- Ca2La3YO8 (Amm2): WC calculated band gap 2.48 eV
- Mn2Co4AlSn (R-3m): PBEsol transverse speed of sound in a polycrystal 3.397 km/s, elastic Debye temperature 492.9 K
- ordered VS₀.₅Se₁.₅ (Pmm2): rVV10 magnetic moment 0.30 μB/atom
- Al₆AsP₅ (Cm), -2% strain applied along the [001] axis: r2SCAN longest distance from As to its first shell of neighbours 2.434 Å, mean transverse strain 0.510 %
- AlPbTe₃ (P3̄1m): rev-vdW-DF2 density of states within about 0.2 eV of the Fermi level 0.696 states/eV per atom
- ZnS (P3m1), (101̄0) in-plane biaxial strain of -1%: r2SCAN volume 19.3 Å³/atom [expt.: unstrained ZnS (4-layer polytype, P63mc): volume 19.81 Å³/atom (diffraction)]
- C₂₀H₁₂N₄S₄ (C2/c): r2SCAN+D3(BJ) lowest optical phonon at the zone centre (negative if imaginary) 25.34 cm⁻¹
- InAs₂Al₂P₅ (C222₁): r2SCAN density 3.733 g/cm³, mean distance to the nearest neighbour 2.376 Å, lattice constant a 6.026 Å, lattice constant b 23.10 Å, lattice constant c 6.054 Å, mean distance from the As site to its 4 nearest neighbours 2.396 Å
- Mg₄Nb₂O₉ (P6₃/m): SevenNet-l3i5 (machine-learned potential) shear modulus (Hill average) 57.90 GPa, Young's modulus (Hill average) 149.4 GPa, elastic constant C11 250.2 GPa, elastic constant C12 114.5 GPa, elastic constant C13 56.93 GPa, elastic constant C33 158.2 GPa
- Sr2Mn3Bi2O2 (I4/mmm), spins alternating (100) planes: SOGGA11 magnetic moment 0.00 μB/atom
- HfZrTiTe₆ (Cm), +1% strain applied along the [010] axis: LDA density of states within about 0.2 eV of the Fermi level 0.362 states/eV per atom
- In3Al2Sb3As2 (Cm), at 0.5 GPa: PBEsol volume 29.3 Å³/atom
- NiPt (P2/m), +1% strain applied along the [001] axis: MEAM (force field) energy relative to the unstrained cell 0.820 meV/atom, uniaxial stress, positive in tension 2.010 GPa
- MnFe₂Si (Fm3̄m), (001) in-plane biaxial strain of +2%: LDA volume 10.3 Å³/atom [expt.: unstrained MnFe2Si (Fm-3m): volume 10.92 Å³/atom (diffraction)]
- Mo₄Ir₂PtAg (Pmm2), (001) in-plane biaxial strain of +0.75%: PBEsol volume 15.0 Å³/atom
- C₁₄H₈N₂ (P2₁), at 3 GPa: LDA (remark: doubtful: this method may have relaxed the cell to another structure than the given one) electron effective mass 2.07 m_e